DFT results

- CaPt2ZnGa (P4/nmm): r2SCAN single-crystal elastic constant C33 173.3 GPa, single-crystal elastic constant C44 32.55 GPa, VRH Poisson's ratio 0.372, isotropic aggregate VP 3.961 km s⁻¹, transverse wave speed cT in a polycrystalline solid 1.789 km s⁻¹, Debye temperature (elastic) 227.6 K
- Al₄CuLaGe₂ (R3̄m): r2SCAN single-crystal elastic constant C33 168.0 GPa, single-crystal elastic constant C44 57.40 GPa, VRH Poisson's ratio 0.221, isotropic aggregate VP 5.888 km s⁻¹, transverse wave speed cT in a polycrystalline solid 3.525 km s⁻¹, Debye temperature (elastic) 429.2 K
- Nb2SSe3 (P3m1): rev-vdW-DF2 single-crystal elastic constant C33 49.91 GPa, single-crystal elastic constant C44 4.19 GPa, VRH Poisson's ratio 0.319
- Zn₂GeO₄ (I4̄2d): PBEsol single-crystal elastic constant C33 142.6 GPa, single-crystal elastic constant C44 57.29 GPa, VRH Poisson's ratio 0.348, isotropic aggregate VP 5.505 km s⁻¹, transverse wave speed cT in a polycrystalline solid 2.654 km s⁻¹, Debye temperature (elastic) 387.8 K
- WV₂Ge₂ (P4/mbm): r2SCAN single-crystal elastic constant C33 265.9 GPa, single-crystal elastic constant C44 117.3 GPa, VRH Poisson's ratio 0.302, isotropic aggregate VP 5.695 km s⁻¹, transverse wave speed cT in a polycrystalline solid 3.033 km s⁻¹, Debye temperature (elastic) 415.7 K
- SrPd2CdAl (I-4m2): r2SCAN single-crystal elastic constant C33 111.5 GPa, single-crystal elastic constant C44 24.13 GPa, VRH Poisson's ratio 0.376, isotropic aggregate VP 3.885 km s⁻¹, transverse wave speed cT in a polycrystalline solid 1.731 km s⁻¹, Debye temperature (elastic) 208.9 K
- W₂Ta₃ (I4/mmm): HSE06 single-crystal elastic constant C33 340.1 GPa, single-crystal elastic constant C44 38.65 GPa, VRH Poisson's ratio 0.408, isotropic aggregate VP 4.151 km s⁻¹, transverse wave speed cT in a polycrystalline solid 1.633 km s⁻¹, Debye temperature (elastic) 214.0 K [measured: Ta0.60W0.40 (alloy, A2 (bcc), Im-3m): Debye temperature 291 K (calorimetric, low-temperature limit)]
- SnZnNa₂Cl₆ (R3): PBEsol single-crystal elastic constant C33 42.49 GPa, single-crystal elastic constant C44 11.67 GPa, VRH Poisson's ratio 0.360, isotropic aggregate VP 3.859 km s⁻¹, transverse wave speed cT in a polycrystalline solid 1.802 km s⁻¹, Debye temperature (elastic) 208.5 K
- GaRuV (P6₃/mmc): PBEsol single-crystal elastic constant C33 449.9 GPa, single-crystal elastic constant C44 18.71 GPa, VRH Poisson's ratio 0.385
- Rb4HgP2 (R-3m): PBEsol single-crystal elastic constant C33 38.22 GPa, single-crystal elastic constant C44 5.28 GPa, VRH Poisson's ratio 0.294, isotropic aggregate VP 2.668 km s⁻¹, transverse wave speed cT in a polycrystalline solid 1.440 km s⁻¹, Debye temperature (elastic) 141.2 K
- Pt5Li (P4/mmm), on the lattice of Pt5Cu: r2SCAN single-crystal elastic constant C33 111.0 GPa, single-crystal elastic constant C44 69.76 GPa, VRH Poisson's ratio 0.315, isotropic aggregate VP 3.338 km s⁻¹, transverse wave speed cT in a polycrystalline solid 1.736 km s⁻¹, Debye temperature (elastic) 236.2 K
- Al₄Co₃Ir (P4/mmm): PBEsol single-crystal elastic constant C33 347.6 GPa, single-crystal elastic constant C44 144.3 GPa, VRH Poisson's ratio 0.259, isotropic aggregate VP 6.607 km s⁻¹, transverse wave speed cT in a polycrystalline solid 3.771 km s⁻¹, Debye temperature (elastic) 547.5 K
- MnCs₂Br₄ (I4/mmm): r2SCAN (remark: not the ground state) single-crystal elastic constant C33 32.73 GPa, single-crystal elastic constant C44 3.48 GPa, largest on-site spin moment 4.637 μB, VRH Poisson's ratio 0.322, isotropic aggregate VP 2.573 km s⁻¹, transverse wave speed cT in a polycrystalline solid 1.319 km s⁻¹
- CoGe (P6/mmm): r2SCAN single-crystal elastic constant C33 356.7 GPa, single-crystal elastic constant C44 96.64 GPa, VRH Poisson's ratio 0.252, isotropic aggregate VP 6.271 km s⁻¹, transverse wave speed cT in a polycrystalline solid 3.609 km s⁻¹, Debye temperature (elastic) 501.6 K [measured: CoGe (P213): Debye temperature 403 K (calorimetric, T^3 term of the low-temperature heat capacity)]
- GaMoTi₄ (P4/mcc): r2SCAN single-crystal elastic constant C33 208.1 GPa, single-crystal elastic constant C44 48.55 GPa, VRH Poisson's ratio 0.374, isotropic aggregate VP 5.508 km s⁻¹, transverse wave speed cT in a polycrystalline solid 2.468 km s⁻¹, Debye temperature (elastic) 322.9 K
- Ca2PdAu3In2 (P3m1): r2SCAN single-crystal elastic constant C33 106.2 GPa, single-crystal elastic constant C44 28.09 GPa, VRH Poisson's ratio 0.338, isotropic aggregate VP 3.477 km s⁻¹, transverse wave speed cT in a polycrystalline solid 1.718 km s⁻¹, Debye temperature (elastic) 205.6 K
- Sc4AuCu2Ga (R-3m): PBEsol single-crystal elastic constant C33 180.8 GPa, single-crystal elastic constant C44 38.81 GPa, VRH Poisson's ratio 0.314, isotropic aggregate VP 4.826 km s⁻¹, transverse wave speed cT in a polycrystalline solid 2.512 km s⁻¹, Debye temperature (elastic) 321.7 K
- KMgBiI6 (P312): r2SCAN single-crystal elastic constant C33 11.44 GPa, single-crystal elastic constant C44 5.16 GPa, VRH Poisson's ratio 0.309, isotropic aggregate VP 2.105 km s⁻¹, transverse wave speed cT in a polycrystalline solid 1.107 km s⁻¹, Debye temperature (elastic) 104.1 K
- Ba2BiI (R-3m): HSE06 single-crystal elastic constant C33 25.31 GPa, single-crystal elastic constant C44 11.96 GPa, VRH Poisson's ratio 0.260, isotropic aggregate VP 2.532 km s⁻¹, transverse wave speed cT in a polycrystalline solid 1.443 km s⁻¹, Debye temperature (elastic) 131.9 K
- Al₂Rh₂Si (P3̄m1), lattice parameters set to Co₂Al₂Si values: HSE06 single-crystal elastic constant C33 542.9 GPa, single-crystal elastic constant C44 130.8 GPa, VRH Poisson's ratio 0.354, isotropic aggregate VP 8.128 km s⁻¹, transverse wave speed cT in a polycrystalline solid 3.859 km s⁻¹, Debye temperature (elastic) 557.0 K
- AlIn₂As₃ (I4/mmm): PBEsol single-crystal elastic constant C33 151.0 GPa, single-crystal elastic constant C44 14.49 GPa, VRH Poisson's ratio 0.339, isotropic aggregate VP 4.226 km s⁻¹, transverse wave speed cT in a polycrystalline solid 2.084 km s⁻¹, Debye temperature (elastic) 251.9 K
- Ba4Pd4Li3CuZn4 (R3m): r2SCAN single-crystal elastic constant C33 58.67 GPa, single-crystal elastic constant C44 9.69 GPa, VRH Poisson's ratio 0.340, isotropic aggregate VP 3.294 km s⁻¹, transverse wave speed cT in a polycrystalline solid 1.620 km s⁻¹, Debye temperature (elastic) 187.7 K
- Co2In2SnSb (R3m): r2SCAN single-crystal elastic constant C33 148.3 GPa, single-crystal elastic constant C44 48.20 GPa, VRH Poisson's ratio 0.328, isotropic aggregate VP 4.255 km s⁻¹, transverse wave speed cT in a polycrystalline solid 2.155 km s⁻¹, Debye temperature (elastic) 268.0 K
- Al₄RuCoRh₂ (R3̄m): PBEsol single-crystal elastic constant C33 386.1 GPa, single-crystal elastic constant C44 120.1 GPa, VRH Poisson's ratio 0.253, isotropic aggregate VP 6.960 km s⁻¹, transverse wave speed cT in a polycrystalline solid 4.003 km s⁻¹, Debye temperature (elastic) 567.5 K